DFT results

When Ta2CaO6 in P-31m is calculated with PET-OMAD-S (machine-learned potential), the volume is 13.2 Å³ per atom. In the lab, Ta2CaO6 (Pnma) shows a volume of 12.41 Å³/atom (diffraction).
We ran GGA-PBEsol on NiRhHf2 in P4/mmm and found that its volume is 16.2 Å³ per atom.
When Tl2RbKO2 in Cm (-0.8% biaxial strain parallel to (010)) is calculated with r²SCAN+D3(BJ), the volume is 23.7 Å³ per atom.
When NiTiSi2 in P4/nmm is calculated with GGA-PBEsol, the volume is 13.0 Å³ per atom.
We ran MACE-MPA-0 (machine-learned potential) on Hg7S3Te4 in Imm2 and found that its volume is 32.6 Å³ per atom.
When Zr2PdAu3Al2 in P3m1 is calculated with r²SCAN, the volume is 18.1 Å³ per atom.
We ran PET-MAD-S 1.6 (machine-learned potential) on Al6GaAs5Sb2 in R3m and found that its volume is 24.7 Å³ per atom.
When FeS in P4/nmm is calculated with HSE06+D3(BJ), the volume is 14.8 Å³ per atom. As measured, it has a volume of 17.03 Å³/atom (298 K, diffraction).